First-principles data

Compound & Symmetry & Case & Method & Result & observed \\
\hline
Bi5Pt2 & C2/c & - & r²SCAN & ρ 12.39 g/cm3; energy above the lowest-energy combination of other phases 56 meV/atom; cohesion energy 3.43 eV per atom; electronic density of states at the Fermi level N(E_F) 0.46 per eV per atom & - \\
B11 AuTi & - & - & PBEsol & mean atomic volume 16.4 Å^3/atom & AuTi (Pm-3m): volume 17.23 Å³/atom (diffraction) \\
GaZn2AgS4 & I-42m & - & r²SCAN & magnetic moment per atom 0.00 Bohr magnetons per atom & - \\
Cd2SeO5 & C2/c & - & r²SCAN & magnetic moment per atom 0.00 Bohr magnetons per atom & - \\
PdGe15Te8Se8(-111) & P1 & - & r²SCAN & surface energy γ 0.38 J/m² & - \\
Ti2Ge3Si & C2221 & - & PBEsol & magnetic moment per atom 0.00 Bohr magnetons per atom & - \\
AsS2 & P2_1 & Ru on the As site & r2SCAN+rVV10, against HSE06's band edges & donor transition level below the conduction band minimum 1.62 eV; E_A − E_V 1.30 eV; distance of the deepest charge transition level from the closer band edge 0.76 eV & - \\
Sr4Nb5O15 & C2/m & - & r²SCAN & ρ 5.45 g/cm3; energy above the lowest-energy combination of other phases 1 meV/atom; cohesion energy 6.54 eV per atom; electronic density of states at the Fermi level N(E_F) 0.21 per eV per atom & - \\
Mg2SeS & P3m1 & - & r2SCAN+rVV10 & magnetic moment per atom 0.00 Bohr magnetons per atom & - \\
Co4MgScB4 & P2_1/m & - & r²SCAN & ρ 5.87 g/cm3; energy above the lowest-energy combination of other phases 17 meV/atom; cohesion energy 5.31 eV per atom; electronic density of states at the Fermi level N(E_F) 0.32 per eV per atom & - \\
La2Hf2O7 & P21/c & - & r²SCAN & E_f -3.68 eV per atom & - \\
Zn2Hf4O(20-1) & C2/m & - & r²SCAN & electron work function 3.57 eV & - \\
CoZr15O32 & P1 & - & PBE0 & calculated band gap 2.81 eV & - \\
InMgCuTe3 & C222_1 & - & HSE06 & calculated band gap 1.50 eV & - \\
half-Heusler SnAuMg(110) & - & - & r²SCAN & electron work function 4.37 eV & - \\
BeLiNaF4 & Pnma & - & r²SCAN & E_f -3.29 eV per atom & - \\